D019 GaFe3 | DFT-r2SCAN | V/N 12.2 Å³ per atom; vs experiment: GaFe3 (Pm-3m): volume = 12.45 Å³/atom (diffraction)
TlAsSe3 in P2_1 | r²SCAN+rVV10 | V/N 29.0 Å³ per atom